First-principles data

LaPd4Al [Cmmm], Hf substituting for La, 1 in 6 | DFT (PBEsol) | DOS near E$_F$ (about ±0.4 eV) 0.401 states/eV per atom
GeBiTe3 [P-31m], sheet, 1 layer | r2SCAN+D3(BJ)-ATM | enthalpy of formation -0.1 eV per atom
orthorhombic Ag$_2$CdSiS$_2$Se$_2$ [Fmm2, #42] | DFT (r2SCAN) | cell volume per atom 24 Å3/atom
tetragonal LiAgAl$_2$S$_4$ [I$\bar{4}$, #82] | AK13 | m$_e$* 0.41 m_e
A15 Mo$_3$Si | MS2 | computed electronic band gap 0.0 eV [experiment: band gap = 0 eV (a metal, no gap)]
triclinic Hf$_2$NiP [P$\bar{1}$, #2], $\mathrm{Se_{P}}$, substitution level 1/8 | DFT (r2SCAN) | DOS near E$_F$ (about ±0.4 eV) 0.562 states/eV per atom
monoclinic MoAl$_4$ [Cm, #8], $\mathrm{Ag_{Mo}}$ (11-fold site), substitution level 1/6 | DFT (r2SCAN) | DOS near E$_F$ (about ±0.4 eV) 0.237 states/eV per atom
monoclinic CoPdNi [C2/m, #12], (001) facet, 10.1 Å thick film | r2SCAN+rVV10 (remark: doubtful: it includes the strain energy of another functional's geometry) | surface energy 2.2 J/m²
orthorhombic SrMgPtGa$_2$ [Imm2, #44], (100) facet, 8.7 Å thick film | TM | electron work function 3.6 eV
NiNb$_2$S$_4$Se$_2$, $\mathrm{Te_{S}}$ (next to 3 Nb) in a sheet, substitution level 1/12 | DFT (r2SCAN) (remark: doubtful) | electron work function 5.4 eV
orthorhombic Co$_2$N [Pnnm, #58], (100) facet, 8.4 Å thick film | DFT (PBEsol) (remark: doubtful: the average over energy may be far from the value at the Fermi level itself, and can even change the other way) | DOS near E$_F$ (about ±0.2 eV) 1.081 states/eV per atom
tetragonal V$_4$Pt$_5$Au [P4/mmm, #123] | hybrid DFT (HSE06) (remark: doubtful: it includes the strain energy of another functional's geometry) | enthalpy of formation -0.6 eV per atom
rhombohedral MoS$_2$, $\mathrm{Rh_{Mo}}$, doped with 5% rhodium | r2SCAN+D3(BJ) | total spin magnetic moment of the cell 3 μB | largest local magnetic moment (spin contribution) 0.598 μB
tetragonal AgCd$_2$AlS$_4$ [I$\bar{4}$2m, #121] | DFT (r2SCAN) | cell volume per atom 23 Å3/atom
orthorhombic V$_2$Ni$_3$ [Cmcm, #63], (001) facet, 8.2 Å thick film | v2-sregTM (remark: doubtful) | electron work function 5.0 eV
ZnGa$_2$O$_4$ spinel, $\mathrm{Co_{Zn}}$, substitution level 1/4 | hybrid DFT (HSE06) | computed largest spacing between adjacent energy levels near the Fermi level 3.286 eV | computed ε(lowest unoccupied) − ε(highest occupied) 3.286 eV | total spin magnetic moment of the cell 3 μB | largest local magnetic moment (spin contribution) 2.619 μB